DFT results

With r2SCAN, we obtain for Cu1 Sr3 Zn3 (space group C2/m, No. 12) a cell volume per atom of 27.4 Å3/atom.
With r2SCAN+rVV10, we obtain for Cl10 Nb1 P1 (space group P-1, No. 2) a cell volume per atom of 25.7 Å3/atom.
Calculations on RbCuAsCl6 (space group C2) with r2SCAN+rVV10 yield a cell volume per atom of 28.4 Å3/atom.
With r2SCAN, we obtain for Mo5 Ta6 W1 (space group Immm, No. 71) a cell volume per atom of 16.6 Å3/atom.
Calculations on Au5 Ba1 Mg1 Si2 (space group P4/mmm, No. 123) with r2SCAN yield a cell volume per atom of 22.5 Å3/atom.
With r2SCAN+U, we obtain for F10 O1 Sr2 V2 (space group Cmce, No. 64) a cell volume per atom of 13.7 Å3/atom.
Calculations on Ho1 K4 S8 Tb3 (space group R-3m, No. 166) with r2SCAN+rVV10 yield a cell volume per atom of 25.5 Å3/atom.
With r2SCAN, we obtain for Ir1 Mn4 V5 (space group P4/mmm, No. 123) a cell volume per atom of 13.4 Å3/atom.
With r2SCAN+rVV10, we obtain for Fr2 Li1 Se4 Ta1 (space group Fddd, No. 70) a cell volume per atom of 35.4 Å3/atom.
With r2SCAN+rVV10, we obtain for Al2 S2 Se1 (space group I41md, No. 109) a cell volume per atom of 24.0 Å3/atom.
With r2SCAN+U, we obtain for F4 Fe3 O2 (space group Pm, No. 6) a cell volume per atom of 11.4 Å3/atom.
With r2SCAN, we obtain for Cr2 Pd9 Te1 (space group P4/mmm, No. 123) a cell volume per atom of 15.4 Å3/atom.
Calculations on Ge1 K3 Te3 (space group C2/c, No. 15) with r2SCAN+rVV10 yield a cell volume per atom of 36.7 Å3/atom. Experimentally, it has a volume of 37.66 Å³/atom (diffraction).
Calculations on Ti6CoZn5 (space group Immm) with r2SCAN yield a cell volume per atom of 15.0 Å3/atom.
Calculations on F1 O4 V1 Zr1 (space group C2/m, No. 12) with r2SCAN yield a cell volume per atom of 13.5 Å3/atom.
Calculations on Ba1 O6 Te1 U1 (space group P-31c, No. 163) with r2SCAN yield a cell volume per atom of 17.8 Å3/atom.